Q: What does PET-OMat-S (machine-learned potential) give for FeCo2Ni [P4/mmm]?
A: The mean atomic volume is 11.0 A^3/atom.

Q: What does SevenNet-0 (machine-learned potential) give for MnFe₅Co₆ [Cmmm] (remark: doubtful: it relaxed to a cell whose proportions differ from the given one's by over 8%)?
A: The lowest ω_opt(Γ) (< 0 if imaginary) is 51.99 1/cm.

Q: What does HSE give for kappa-Al₂O₃?
A: The strong-absorption edge at α = 10 × 10⁴ cm⁻¹ is 8.305 eV, the reflectance at 589 nm is 6.347 %, the optical constant n at 589 nm is 1.674, the extinction coefficient k at 589 nm is 0.000, the optical constant n at 193 nm is 1.820 and the extinction coefficient k at 193 nm is 0.000.
In experiments on Al2O3 (corundum, R-3c), the refractive index is 1.765 (at 589.3 nm, average over directions).

Task: estimate the HSE result for AlZn₂SbO₆ [R3].
Answer: electron effective mass 0.29 mₑ

Q: What does SevenNet-0 (machine-learned potential) give for SrCaRu2O6 [P4/mmm]?
A: The mean atomic volume is 12.4 A^3/atom.

Q: What does GGA-PBEsol give for CoPt₄Ni₃ [I4/mmm] (at 3 GPa)?
A: The net magnetic moment μ is 0.67 μB per atom.

Q: What does PET-MAD-S 1.6 (machine-learned potential) give for MgSc₄Al₅ [P4/mmm] (+1.5% biaxial strain in the (001) plane)?
A: The total energy per atom referenced to zero strain is 1.049 meV per atom and the average in-plane stress (tensile positive) is 0.443 GPa.

Q: What does r²SCAN give for SrTiV₂O₈ [C2/m]?
A: The electron effective mass is 1.16 mₑ.

Task: estimate the WC result for Ag2CuPS4 [Aem2] (remark: doubtful: it includes the strain energy of another functional's geometry).
Answer: relative energy vs. I-4 ordering 3.366 meV per atom

Task: estimate the r²SCAN result for In₂VF₆ [C2/m] (spins alternating (001) planes).
Answer: largest atomic spin magnetic moment 1.110 μB

Task: estimate the HSE result for LiZn₂AlSe₄ [I-4].
Answer: lattice parameter a 5.666 Å, c 11.45 Å, mass density 4.343 g/cc and average nearest-neighbor distance 2.433 Å

Task: estimate the r²SCAN result for ZrCu₆Al [P4/mmm].
Answer: E_form -0.06 eV/atom

Q: What does GGA-PBEsol give for CaCrMoO₆ [Cm]?
A: The net magnetic moment μ is 0.22 μB per atom.

Q: What does HSE give for Al₅PtCo₂ [I4/mmm]?
A: The computed E_gap is 0.00 eV.

Q: What does CHGNet 0.3.0 (machine-learned potential) give for MgSiO₃ post-perovskite (+2.4% uniaxial strain along [100])?
A: The mean atomic volume is 8.5 A^3/atom.
In the lab, unstrained MgSiO3 (Pbca) shows a volume of 10.43 Å³/atom (diffraction).

Q: What does r²SCAN give for Ti3Cr2 [I4/mmm]?
A: The E_form is 0.21 eV/atom.

Task: estimate the r²SCAN result for In₃BN₂P₂ [P3m1] (-3.6% biaxial strain in the (0001) plane, other dimensions held).
Answer: density of states N(E) averaged over approximately EF ± 0.2 eV 0.097 states/eV per atom, total energy per atom referenced to zero strain 35.09 meV per atom and average in-plane stress (tensile positive) -9.608 GPa

Task: estimate the PET-OMat-S (machine-learned potential) result for BaAg₂GeSi [I4mm].
Answer: arithmetic mean of the Voigt and Reuss shear moduli 31.82 GPa, modulus of elasticity (Hill average) 80.50 GPa, elastic tensor component C11 95.45 GPa, elastic tensor component C12 28.37 GPa, elastic tensor component C13 44.30 GPa and elastic tensor component C33 89.63 GPa

Q: What does DD-RSH-CAM give for Ba2SrI6 [P-62m] (-1.6% uniaxial strain along [11-20])?
A: The computed smallest valence-to-conduction band gap at the same k-point is 4.493 eV.

Q: What does MACE-MPA-0 (machine-learned potential) give for Rh3Co4Ni [Pm]?
A: The E_form is 0.06 eV/atom.

Task: estimate the LDA result for brookite TiO2 [Pbca].
Answer: electron effective mass 1.21 mₑ
In the lab, TiO2 (anatase, I41/amd) shows an electron mass of 1 m_e (single crystal).

Q: What does vdW-DF2 give for orthorhombic NiGe [Pnma] (+1.5% shear strain between [010] and [100])?
A: The density of states N(E) averaged over approximately EF ± 0.2 eV is 0.325 states/eV per atom.

Task: estimate the r²SCAN+rVV10 result for C6H7NO3 [P21/m] (at 3 GPa) (remark: doubtful).
Answer: orientationally averaged effective hole mass (harmonic average) 1.967 mₑ

Task: estimate the SOGGA11 result for Ta₃PdIr₂ [P4/mmm].
Answer: mean atomic volume 16.3 A^3/atom

Task: estimate the MACE-MPA-0 (machine-learned potential) result for Cd₆SSeTe₄ [P-3m1].
Answer: bulk modulus B 45 GPa

Task: estimate the HSE result for AlTaN₂O [P4mm] (at 10 GPa) (remark: doubtful).
Answer: orientationally averaged effective hole mass (harmonic average) 0.614 mₑ

Q: What does r²SCAN give for ZnSnAsP [I2₁2₁2₁] (+2.4% uniaxial strain along [100])?
A: The mean atomic volume is 24.1 A^3/atom.

Q: What does HSE give for CuAlSSe [I2₁2₁2₁] (+3% biaxial strain in the (010) plane, other dimensions held)?
A: The computed E_gap is 2.45 eV.

Task: estimate the rev-vdW-DF2 result for HfW2O8 [P-3m1].
Answer: mean atomic volume 16.2 A^3/atom

Task: estimate the MACE-MPA-0 (machine-learned potential) result for Ba₂YBiO₂Te₃ [Cm].
Answer: mean atomic volume 30.3 A^3/atom

Task: estimate the HSE06+D3(BJ) result for ZrSe₃ [Cmcm] (at 1 GPa).
Answer: computed smallest valence-to-conduction band gap at the same k-point 1.240 eV

Task: estimate the BEEF-vdW result for L12 CrPt₃.
Answer: net magnetic moment μ 0.69 μB per atom
Measurements on it find a net moment of 0.63 μB/atom (from the magnetisation, on an annealed alloy).